Computed values

formula	symmetry	system	measured	method	remark	result
CaMgTe2	#156	-	-	GW (G0W0 from PBE)	-	theoretical direct gap Eg,dir 3.596 eV
Mn5CuSe6	#148	-	-	RPBE	not the ground state	average DOS within approximately ±0.4 eV of the Fermi level 0.602 states/eV per atom; degree of spin polarisation around EF 16.40 %; largest single-site spin moment (m_max) 3.990 μ_B
ScInN2	R-3m	-	-	rev-vdW-DF2	-	c33 343.8 GPa; c44 81.37 GPa
TaCo2	#139	at 9 GPa	-	PBE	-	net magnetic moment μ 0.57 μ_B/atom
Co3PdSi4	#146	+2% biaxial strain in the (10-10) plane	-	WC	-	average DOS within approximately ±0.2 eV of the Fermi level 0.439 states/eV per atom; strain-induced change in total energy 10.25 meV atom⁻¹; mean in-plane stress σ∥ (positive = tensile) 6.753 GPa
SrPtBi	P-6m2	at 2 GPa	-	PBEsol	-	lattice parameter along the a axis 4.712 angstrom; cell parameter along the c axis 4.004 angstrom; volumetric mass density 10.60 g/cc; average distance from each atom to its closest neighbor 2.940 angstrom; average Sr-site bond length (12 nearest neighbors) 3.378 angstrom
CdZnSe2	#156	-	-	WC	-	formation enthalpy -0.59 eV atom⁻¹
Li4Cu2GeSb	#115	-	-	PBE	-	average DOS within approximately ±0.2 eV of the Fermi level 0.216 states/eV per atom
Hf2ZrTiS8	#111	at 7.5 GPa	-	mBJ	-	theoretical energy gap 1.20 eV
AuSn	#166	-	AuSn (P63/mmc): volume = 22.35 Å³/atom (diffraction)	PBE+D3	-	V/N 22.5 A^3/atom
NbReS2Se2	#160	+2% biaxial strain in the (0001) plane	-	PBE+D3(BJ)	-	lattice parameter along the a axis 3.385 angstrom; cell parameter along the c axis 34.88 angstrom; volumetric mass density 7.215 g/cc; average distance from each atom to its closest neighbor 2.480 angstrom; shortest S–X distance (X in the first shell) 2.407 angstrom; maximum distance from S to its first-shell neighbors 2.469 angstrom
GeSi3	#10	-	Si0.75Ge0.25 (diamond-type random alloy, Fd-3m): highest zone-centre phonon = 502 cm⁻¹ (film, 300 K, Raman scattering)	PBE	without LO-TO splitting	maximum zone-center phonon frequency (no LO-TO splitting) 487 cm^-1
L12 Ni3Pt	#221	-	-	PBE	-	bulk modulus B 204 GPa
Ga2AlN3	#186	+2.25% shear strain between [0001] and [11-20]	-	PBE+D4	-	CBM effective mass 0.22 m_e
lithium thioantimonite	#161	-	-	PBEsol	-	CBM effective mass 0.53 m_e
1T-platinum diselenide	-	-1.2% uniaxial strain along [1-100]	unstrained PtSe2 (P-3m1): density = 9.53 g/cm³; unstrained PtSe2 (trigonal, C6, P-3m1): a = 3.724, c = 5.062 Å	PBE+D3(BJ)	-	lattice parameter along the a axis 3.743 angstrom; cell parameter along the c axis 4.838 angstrom; volumetric mass density 9.911 g/cc; average distance from each atom to its closest neighbor 2.517 angstrom; shortest Se–X distance (X in the first shell) 2.517 angstrom; maximum distance from Se to its first-shell neighbors 2.526 angstrom